Task: estimate the GGA-PBE result for Ga5PAs4 (R3m).
Answer: cell length a 4.031 Å, c-axis length 49.38 Å, density ρ 4.869 g/cm^3 and average distance from each atom to its closest neighbor 2.455 Å

Q: What does SCAN give for LuInGa2O6 (lutetium indium gallium oxide) (R3) (remark: doubtful)?
A: The hole effective mass (harmonic mean over directions) is 2.518 m0.

Task: estimate the EAM (force field) result for FePtNi2 (Pmm2) (remark: without LO-TO splitting).
Answer: maximum zone-center phonon frequency (no LO-TO splitting) 299 cm⁻¹

Q: What does GGA-PBEsol give for SnPbSi2Ge4 (I-4) (+1% isotropic strain within the (001) plane)?
A: The strain energy per atom is 1.342 meV atom⁻¹ and the mean in-plane stress (negative in compression) is 0.914 GPa.

Q: What does SevenNet-l3i5 (machine-learned potential) give for InGaAl2O6 (R3) (-0.8% uniaxial strain along [0001])?
A: The strain energy per atom is 0.552 meV atom⁻¹ and the uniaxial stress (tension positive) is -2.183 GPa.

Q: What does SevenNet-l3i5 (machine-learned potential) give for CaZnO2 (R3m)?
A: The C44 is 11.97 GPa and the νH is 0.396.

Q: What does GGA-PBEsol give for BaTi2HfO6 (barium titanium hafnium oxide) (P4/mmm) (4 GPa)?
A: The mean atomic volume is 11.4 Å³/atom.

Task: estimate the r²SCAN result for Ti2RuFeO6 (titanium ruthenium iron oxide) (R3) (4.5 GPa).
Answer: calculated smallest direct gap 0.853 eV

Q: What does GGA-PBEsol give for YNiBi (F-43m) (on the lattice of YPdBi) (remark: without LO-TO splitting)?
A: The maximum zone-center phonon frequency (no LO-TO splitting) is 150 cm⁻¹.

Q: What does DFT-LDA give for WMoS3Te (P3m1) (+2% isotropic strain within the (0001) plane)?
A: The strain energy per atom is 11.45 meV atom⁻¹ and the mean in-plane stress (negative in compression) is 5.038 GPa.

Q: What does r²SCAN give for Al4HfGeSi2O14 (Cm)?
A: The formation energy is -3.07 eV atom⁻¹.

Q: What does GW (G0W0@PBE) give for Ga2TeSe (P-6m2)?
A: The calculated electronic band gap is 0.85 eV.
When GaTe0.5Se0.5 (alloy, monoclinic, C2/m) is measured, the band gap is 1.8 eV (nanostructure, photoluminescence).